ScSbS3 (space group P21/m) was studied in HSE06, where its calculated direct band gap equals 1.78 eV and its calculated electronic band gap E_g with SOC included equals 1.39 eV.
Within HSE06, K2CeO3 (space group C2/m, No. 12) is found to have a calculated direct band gap of 4.22 eV and a calculated electronic band gap E_g with SOC included of 4.11 eV.
Within HSE06, Cu2Al2Te3Se (space group C2, No. 5) is found to have a calculated direct band gap of 2.06 eV, a calculated electronic band gap E_g with SOC included of 1.91 eV, a D_calc of 5.10 g/cm3 and a formation energy ΔE_cp relative to the most competing phases of 13 meV/atom.
Within HSE06, Cd3SiO5 (space group P4/nmm) is found to have a calculated direct band gap of 2.55 eV and a calculated electronic band gap E_g with SOC included of 2.54 eV.
Cu2CdSiTe2S2 (space group C2, No. 5) was studied in HSE06, where its calculated direct band gap equals 1.62 eV and its calculated electronic band gap E_g with SOC included equals 1.55 eV.
CuIn2PS2 (space group I-4m2, No. 119) was studied in HSE06, where its calculated direct band gap equals 0.99 eV.
Within HSE06, CaPb2Br6 (space group R-3m, No. 166) is found to have a calculated direct band gap of 3.52 eV.
KCdAsO4 (space group R-3) was studied in HSE06, where its calculated direct band gap equals 4.22 eV.
Within HSE06, Mg5Te4Se (space group P3m1, No. 156) is found to have a calculated direct band gap of 2.71 eV.
Within HSE06, t-LaVO4 is found to have a calculated direct band gap of 4.61 eV.
Experimentally, Cu3SbS4 (I-42m) has a band gap of 0.74 eV (famatinite, 298 K). Within HSE06, famatinite Cu3SbS4 (space group I-42m) is found to have a calculated direct band gap of 0.43 eV and a calculated electronic band gap E_g with SOC included of 0.42 eV.
Measurements on CuGaS2 (I-42d) find a band gap of 2.5 eV (chalcopyrite). Within r²SCAN, chalcopyrite CuGaS2 is found to have a calculated direct band gap of 1.25 eV.
In experiments on MgSiN2 (Pna21), the smallest direct gap is 6.35 eV (film, optical transmittance). orthorhombic MgSiN2 (space group Pna21) was studied in HSE06, where its calculated direct band gap equals 6.01 eV.
ZnNiSi2O6 (space group C2/c, No. 15) was studied in HSE06, where its calculated direct band gap equals 5.28 eV, its D_calc equals 4.21 g/cm3 and its formation energy ΔE_cp relative to the most competing phases equals 28 meV/atom.
Within HSE06, Sb2Te2S (space group R-3m) is found to have a calculated direct band gap of 0.47 eV.
Rb2Se2S (space group Cmc21, No. 36) was studied in HSE06, where its calculated direct band gap equals 2.06 eV and its calculated electronic band gap E_g with SOC included equals 1.86 eV.
When Ga0.5In0.5Sb (alloy, F-43m) is measured, the band gap is 0.34 eV. CuAu-ordered InGaSb2 was studied in r²SCANh, where its calculated direct band gap equals 0.47 eV, its D_calc equals 5.61 g/cm3 and its formation energy ΔE_cp relative to the most competing phases equals 20 meV/atom.
Within HSE06, Si2BP (space group I212121, No. 24) is found to have a calculated direct band gap of 0.84 eV.
Within HSE06, Bi6Cr2O15 (space group Ccc2) is found to have a calculated direct band gap of 3.38 eV.
Zn2SiTe4 (space group I-42m, No. 121) was studied in HSE06, where its calculated direct band gap equals 2.30 eV and its calculated electronic band gap E_g with SOC included equals 1.67 eV.
Within HSE06, RbScSnO4 (space group Pm, No. 6) is found to have a calculated direct band gap of 4.69 eV.
HgZnS2 (space group R3m) was studied in r²SCANh, where its calculated direct band gap equals 1.36 eV, its calculated electronic band gap E_g with SOC included equals 1.36 eV, its D_calc equals 6.08 g/cm3 and its formation energy ΔE_cp relative to the most competing phases equals 49 meV/atom.
Within HSE06, Li4Fe3Ti3Nb2O16 (space group P1, No. 1) is found to have a calculated direct band gap of 1.68 eV.
Within HSE06, Zr3SnO7 (space group P21/m, No. 11) is found to have a calculated direct band gap of 3.98 eV and a calculated electronic band gap E_g with SOC included of 3.71 eV.
Within HSE06, antifluorite K2O (space group Fm-3m) is found to have a calculated direct band gap of 3.66 eV.
Zn2SnSiP4 (space group I-4) was studied in HSE06, where its calculated direct band gap equals 2.17 eV and its calculated electronic band gap E_g with SOC included equals 1.91 eV.
Within HSE06, ScIn(BO3)2 (space group R-3, No. 148) is found to have a calculated direct band gap of 6.29 eV and a calculated electronic band gap E_g with SOC included of 5.98 eV.
Ag8Bi7CrF32 (space group C2/m) was studied in r²SCAN0, where its calculated direct band gap equals 4.98 eV, its D_calc equals 6.90 g/cm3 and its formation energy ΔE_cp relative to the most competing phases equals 35 meV/atom.
Within r²SCAN+rVV10, Na3Ag3W2O6F6 (space group R-3, No. 148) is found to have a calculated direct band gap of 2.95 eV.
Within HSE06, La3RhO6 (space group R-3) is found to have a calculated direct band gap of 3.51 eV, a calculated electronic band gap E_g with SOC included of 3.43 eV, a D_calc of 6.62 g/cm3 and a formation energy ΔE_cp relative to the most competing phases of 55 meV/atom.
chalcopyrite BeSiSb2 (space group I-42d, No. 122) was studied in HSEsol, where its calculated direct band gap equals 1.26 eV, its D_calc equals 4.89 g/cm3 and its formation energy ΔE_cp relative to the most competing phases equals 27 meV/atom.
Within r²SCAN, AgZn3InS5 (space group P1, No. 1) is found to have a calculated direct band gap of 1.74 eV.